Calculated properties

We ran HSE06 hybrid DFT on orthorhombic ordered Sn$_{0.625}$Si$_{0.375}$ (space group Amm2) (remark: without LO-TO splitting) and found that its highest-frequency Γ mode without LO–TO splitting is 402 1/cm.

We ran DFT (PBEsol) on orthorhombic copper tin sulfide (Cu$_{2}$SnS$_{3}$) (space group Imm2) (remark: without LO-TO splitting) and found that its highest-frequency Γ mode without LO–TO splitting is 341 1/cm.

We ran HSE06 hybrid DFT on orthorhombic Mo-Ni compound MoNi (space group Pmma) (remark: without LO-TO splitting) and found that its highest-frequency Γ mode without LO–TO splitting is 253 1/cm.

When tetragonal Cu$_{2}$MgGeTe$_{4}$ (space group I$\bar{4}$2m) (at 8 GPa) is calculated with DFT (PBEsol) (remark: without LO-TO splitting), the highest-frequency Γ mode without LO–TO splitting is 309 1/cm.

When monoclinic indium gallium sulfide (InGaS$_{3}$) (space group P2$_{1}$/m) (on the lattice of InGaSe3) is calculated with rVV10 (remark: without LO-TO splitting), the highest-frequency Γ mode without LO–TO splitting is 314 1/cm.

When trigonal ordered CdSe$_{0.5}$Te$_{0.5}$ (space group P3m1) is calculated with PET-OMAD-S (machine-learned potential) (remark: without LO-TO splitting), the highest-frequency Γ mode without LO–TO splitting is 173 1/cm.

We ran DFT (PBEsol) on Zr5Mo (space group C2/m) (+2.4% biaxial strain in the (001) plane, other dimensions held) (remark: without LO-TO splitting) and found that its highest-frequency Γ mode without LO–TO splitting is 185 1/cm.

We ran HSE06 hybrid DFT on monoclinic Sr-Ir-Cd compound Sr$_{2}$IrCd (space group Cm) (remark: without LO-TO splitting) and found that its highest-frequency Γ mode without LO–TO splitting is 173 1/cm.

We ran PET-OMAD-S (machine-learned potential) on trigonal molybdenum titanium vanadium carbide (Mo$_{3}$TiV$_{2}$C$_{6}$) (space group P3m1) (remark: without LO-TO splitting) and found that its highest-frequency Γ mode without LO–TO splitting is 708 1/cm.

We ran r2SCAN meta-GGA on orthorhombic beryllium mercury cadmium sulfide (BeHgCdS$_{3}$) (space group Imm2) (remark: without LO-TO splitting) and found that its highest-frequency Γ mode without LO–TO splitting is 518 1/cm.

When In3Al4P4As3 (space group R3m) (on the lattice of In3Al4P4Sb3) is calculated with DFT (PBEsol) (remark: without LO-TO splitting), the highest-frequency Γ mode without LO–TO splitting is 400 1/cm.

When tetragonal ordered TiSi$_{0.5}$Sn$_{0.5}$ (space group I$\bar{4}$m2) is calculated with r2SCAN meta-GGA (remark: without LO-TO splitting), the highest-frequency Γ mode without LO–TO splitting is 302 1/cm.

When CsTl2NbSe4 (space group I-42m) is calculated with PET-MAD-S 1.6 (machine-learned potential) (remark: without LO-TO splitting), the highest-frequency Γ mode without LO–TO splitting is 309 1/cm.

When AgGaCl3Br (space group P1) (-1% uniaxial strain along [100]) is calculated with r2SCAN meta-GGA (remark: without LO-TO splitting), the highest-frequency Γ mode without LO–TO splitting is 360 1/cm.

When NaHO (space group Cmc21) is calculated with DFT (PBEsol) (remark: without LO-TO splitting), the highest-frequency Γ mode without LO–TO splitting is 3363 1/cm.

When In2AlP2As (space group P3m1) is calculated with N12 (remark: without LO-TO splitting), the highest-frequency Γ mode without LO–TO splitting is 437 1/cm.

We ran r2SCAN meta-GGA on aluminum arsenide (AlAs) (+1% biaxial strain in the (111) plane) (remark: without LO-TO splitting) and found that its highest-frequency Γ mode without LO–TO splitting is 354 1/cm. As measured, unstrained AlAs (zinc blende, F-43m) has a highest zone-centre phonon of 363 cm⁻¹ (Raman).

We ran PET-OMat-S (machine-learned potential) on monoclinic silver cadmium tin sulfide (Ag$_{2}$CdSnS$_{4}$) (space group Pm) (remark: without LO-TO splitting) and found that its highest-frequency Γ mode without LO–TO splitting is 323 1/cm.

We ran r2SCAN meta-GGA on cubic Hf-V-W compound HfV$_{4}$W (space group F$\bar{4}$3m) (remark: without LO-TO splitting) and found that its highest-frequency Γ mode without LO–TO splitting is 348 1/cm.

We ran r2SCAN meta-GGA on rhombohedral calcium indium phosphide (CaIn$_{2}$P$_{2}$) (space group R$\bar{3}$m) (remark: without LO-TO splitting) and found that its highest-frequency Γ mode without LO–TO splitting is 286 1/cm.

When tetragonal copper indium gallium selenide (Cu$_{2}$InGaSe$_{4}$) (space group I$\bar{4}$) (+1% uniaxial strain along [110]) is calculated with r2SCAN meta-GGA (remark: without LO-TO splitting), the highest-frequency Γ mode without LO–TO splitting is 232 1/cm.

We ran HSE06 hybrid DFT on tetragonal scandium zirconium nitride (ScZrN$_{2}$) (space group P4/mmm) (-1% uniaxial strain along [110]) (remark: without LO-TO splitting) and found that its highest-frequency Γ mode without LO–TO splitting is 546 1/cm.

We ran r2SCAN meta-GGA on tetragonal CuNa$_{2}$AsS$_{4}$ (space group I$\bar{4}$2m) (remark: without LO-TO splitting) and found that its highest-frequency Γ mode without LO–TO splitting is 380 1/cm.

We ran PET-MAD-S 1.6+D3(BJ) (machine-learned potential) on Bi2OS2 (space group P4/nmm) (+2% biaxial strain in the (001) plane) (remark: without LO-TO splitting) and found that its highest-frequency Γ mode without LO–TO splitting is 462 1/cm.